C (Fd-3m): calculated and measured properties

Formation energy
- expt.: 1.85 kJ/mol, or 0.01917 eV/atom (formation enthalpy, diamond, 298 K, relative to graphite)
- calculated, DFT-r2SCAN: 0.113 eV/atom
- calculated, r²SCAN+rVV10: 0.072 eV/atom
- calculated, r²SCAN+D3: 0.096 eV/atom
- calculated, DFT-HSE06: 0.063 eV/atom

Hole mobility at 300 K
- expt.: 1550 cm²/(V s) (diamond, single crystal, type IIb, p-type, 270 ohm cm)
- expt.: 1600 cm²/(V s) (diamond, 300 K, heavy holes)
- expt.: 2100 cm²/(V s) (295 K, Hall mobility)
- calculated, PBEsol on HSE06 bands with spin–orbit coupling: 2588 cm²/(V s)

Volume
- expt.: 5.67 Å³/atom (293 K, diffraction)
- expt.: 5.67 Å³/atom (293 K, diffraction)
- expt.: 5.67 Å³/atom (303 K, diffraction)
- calculated, CAM-B3LYP: 5.605 Å³/atom
- calculated, r²SCANh: 5.6 Å³/atom
- calculated, AIREBO (force field): 5.624 Å³/atom
- calculated, DFT-PBE: 5.697 Å³/atom
- calculated, DFT (LDA): 5.517 Å³/atom
- calculated, PBEsol+SOC: 5.624 Å³/atom
- calculated, DFT-PBEsol: 5.612 Å³/atom
- calculated, r²SCAN-L: 5.66 Å³/atom
- calculated, SCC-DFTB (tight binding): 5.629 Å³/atom
- calculated, PBE0: 5.57 Å³/atom
- calculated, PBEsol+D3(BJ): 5.569 Å³/atom
- calculated, LCBOP (force field): 5.665 Å³/atom
- calculated, r²SCAN+D3(BJ): 5.609 Å³/atom
- calculated, DFT-HSE06: 5.57 Å³/atom

Highest zone-center phonon (calculated without LO-TO splitting)
- expt.: 1332 cm⁻¹ (diamond, single crystal, Raman)
- calculated, PBE0: 1375 cm⁻¹
- calculated, B3LYP: 1339 cm⁻¹
- calculated, RPBE: 1279 cm⁻¹
- calculated, r²SCAN+rVV10: 1326 cm⁻¹
- calculated, DFT-PBE: 1291 cm⁻¹
- calculated, DFT-PBEsol: 1306 cm⁻¹
- calculated, DFT (LDA): 1324 cm⁻¹
- calculated, WC: 1304 cm⁻¹
- calculated, revPBE: 1281 cm⁻¹
- calculated, DFT-r2SCAN: 1323 cm⁻¹
- calculated, DFT-HSE06: 1372 cm⁻¹
- calculated, SCC-DFTB (tight binding): 1402 cm⁻¹
- calculated, OFR2: 1298 cm⁻¹
- calculated, PET-OMat-S (machine-learned potential): 1244 cm⁻¹

LO phonon
- expt.: 1332 cm⁻¹ (diamond)
- expt.: 1335 cm⁻¹ (diamond)
- calculated, DFT-HSE06: 1372 cm⁻¹
- calculated, DFT-r2SCAN: 1324 cm⁻¹
- calculated, PBE0: 1375 cm⁻¹
- calculated, vdW-DF3-opt2: 1298 cm⁻¹
- calculated, r²SCAN+rVV10: 1326 cm⁻¹
- calculated, DFT (LDA): 1323 cm⁻¹
- calculated, rev-vdW-DF2: 1296 cm⁻¹
- calculated, DFT-PBE: 1290 cm⁻¹
- calculated, HSEsol: 1382 cm⁻¹
- calculated, DFT-PBEsol: 1306 cm⁻¹
- calculated, rVV10: 1283 cm⁻¹
- calculated, r²SCAN+D3: 1332 cm⁻¹
- calculated, LAK: 1342 cm⁻¹
- calculated, r²SCAN-L: 1296 cm⁻¹

Grüneisen parameter at 300 K
- expt.: 1.1 (diamond, 293 K, from expansion)
- calculated, DFT-PBEsol: 0.753
- calculated, PET-OMAD-S (machine-learned potential): 0.834
- calculated, DFT-PBE: 0.769
- calculated, DFT (LDA): 0.749
- calculated, DFT-r2SCAN: 0.781